Calculated properties

crystal  space group  system  theory  remark  calculated band-gap energy [eV]  measured
La2SbO2  I4/mmm  (101) surface, 7.7 Å film  r2SCAN+SOC  -  0.0  La2SbO2 (anti-ThCr2Si2 type tetragonal, I4/mmm): band gap = 0.17 eV (film, optical absorption)
Co₂PtNi₃Al₆(100) slab  P2/m  12.2 Å film  AM05  -  0.0  -
Ti₂Pd₂GaBi  I-42d  -  optB86b-vdW  -  0.5  -
LaNbPO(100) slab  P4/nmm  10.0 Å film  MS0  -  0.0  -
Sc₂Cr₂CSi₂(010) slab  C2/m  8.6 Å film  hybrid DFT (HSE06)  -  0.0  -
Sr4SSe3  P2/c  -  r2SCAN+D3(BJ)-ATM+SOC  -  2.6  -
In₄Bi₂SeS  F222  -  HISS  -  0.0  -
AlIn₂B₃P₃Sb₃  P31m  -  HSE03  -  0.9  -
CaSc₄Ni₅  P4/mmm  -  optB88-vdW  -  0.0  -
Pt5Ag4  I4/mmm  -  HISS  -  0.0  -
Be₃ZnTe₃S  R3m  -  hybrid DFT (HSE06)  -  2.6  -
TlCl  Fm-3m  -  hybrid DFT (HSE06)  -  3.3  TlCl (cubic, Pm-3m): band gap = 3.2 eV
Co₂Ni₂Cu₃  C2/m  -  DFT-PBEsol  -  0.0  -
Pt₆Ni₂Al  -  (001)-oriented film, about 8 Å thick (on the ordered crystal's own axes), with Ir for the outermost Pt  hybrid DFT (HSE06)  -  0.0  -
Ge₃C(010) slab  Imm2  11.8 Å film  hybrid DFT (HSE06)  -  0.0  -
Ir₃S₂Te₄  C2/m  -  HSEsol  -  0.0  -
Sc2STe2  Cm  -  r2SCAN+D3(BJ)  -  0.3  -
K₂TlCl₃(001) slab  Immm  13.3 Å film  DFT-PBEsol  -  3.6  -
HgZnO2  I-42d  (110) surface, 8.8 Å film  DFT (r2SCAN)  -  1.5  -
Li₃As (trilithium arsenide)  P6₃/mmc  (0001) face, 7.8 Å film  hybrid DFT (HSE06)  -  1.8  -
beta1-potassium hexafluorouranate(IV)  -  (10-10) face, 5.7 Å film  HISS  -  5.3  -
Sr₃TaN₃  Cmcm  -  SCAN0  -  2.6  -
Mg₂NiS₄  Cmmm  -  GW (G₀W₀@HSE06)  -  1.7  -
Nb2CoAl3  -  (10-10) film, about 13 Å thick (on the ordered crystal's own axes), with Si for the outermost Al  hybrid DFT (HSE06)  -  0.0  -
MnFe(11-20) slab  P-6m2  8.5 Å film  DFT-PBEsol  doubtful  0.0  -
Rb2SSe2  Cmc21  -  hybrid DFT (HSE06)  -  2.0  -
Ba₂CaS₃(100) slab  Immm  8.6 Å film  N12-SX  -  3.1  -
KNaBeGeCl6  R3  -  GW (G₀W₀@PBE)  -  6.2  -
La₃RhPt₂In₃(10-10) slab  P-62m  13.3 Å film  DFT (r2SCAN)  -  0.0  -
VIn₂Ga₂  Fmmm  -  BEEF-vdW  -  0.0  -
TaVB₄(11-20) slab  P6/mmm  9.1 Å film  optB88-vdW  -  0.0  -
CaLaPdCu  Pm  -  r2SCAN+SOC  -  0.0  -